Simulation summary

- Cs$_{3}$AgI$_{4}$ (space group P$\bar{4}$2$_{1}$c, #114): r2SCAN+rVV10 energy of formation -1.38 eV/atom
- RbTlTe2 (space group I4/mcm): r2SCAN energy of formation -0.68 eV/atom
- SrV2O6 (space group C2/m): r2SCAN+rVV10 energy of formation -2.84 eV/atom
- CsCl-type SrCd: r2SCAN energy of formation -0.34 eV/atom
- FrSbPo$_{2}$ (space group R$\bar{3}$m, #166): r2SCAN+rVV10 energy of formation -0.44 eV/atom
- Co$_{3}$Ni$_{2}$Be$_{4}$P (space group P4mm, #99): r2SCAN energy of formation -0.40 eV/atom
- Cs4NiO2Cl3 (space group P21/m): r2SCAN+U energy of formation -1.80 eV/atom
- DyMg$_{7}$ (space group Im$\bar{3}$m, #229): PBE energy of formation 0.00 eV/atom
- SrBi$_{2}$O$_{6}$ (space group P$\bar{3}$1m, #162): PBE energy of formation -1.36 eV/atom
- PrRhIn (space group P$\bar{6}$2m, #189), treated as non-magnetic: PBE energy of formation -0.67 eV/atom
- CsPbI$_{3}$ (space group P6$_{3}$/mmc, #194): r2SCAN+rVV10 energy of formation -1.16 eV/atom; vs expt.: CsPbI3 (Pnma): formation enthalpy = -538.9 kJ/mol, or -1.117 eV/atom (solution calorimetry in DMSO)
- AcICl$_{3}$ (space group P2$_{1}$, #4): r2SCAN+rVV10 energy of formation -2.33 eV/atom
- DyIrCuGe2 (space group P4/nmm): PBE energy of formation -0.60 eV/atom
- elpasolite Rb$_{2}$NaFeF$_{6}$: r2SCAN energy of formation -2.96 eV/atom
- SrCoSi$_{2}$O$_{6}$ (space group C2/c, #15): r2SCAN+U energy of formation -2.87 eV/atom
- FePa$_{2}$O$_{6}$ (space group P4$_{2}$/mnm, #136): r2SCAN+U energy of formation -3.36 eV/atom
- Ba$_{5}$In$_{4}$Te$_{4}$S$_{7}$ (space group Imm2, #44): r2SCAN+rVV10 energy of formation -1.57 eV/atom
- NaBPO4F (space group P21): r2SCAN energy of formation -2.59 eV/atom
- Sr$_{2}$Tl$_{3}$Bi$_{3}$ (space group Fmmm, #69): r2SCAN energy of formation -0.49 eV/atom
- PbGeS$_{3}$ (space group P2$_{1}$/c, #14): r2SCAN energy of formation -0.54 eV/atom
- CuNiF$_{6}$ (space group P2$_{1}$/c, #14): r2SCAN+U energy of formation -1.73 eV/atom
- Cr$_{4}$MnCoC$_{2}$ (space group Pmn2$_{1}$, #31): PBE energy of formation -0.05 eV/atom
- Ti5Nb2In2B10 (space group P-6m2), no spin: PBE energy of formation -0.84 eV/atom
- Pt$_{3}$Ga$_{4}$Sn$_{3}$ (space group Im$\bar{3}$m, #229): r2SCAN energy of formation -0.37 eV/atom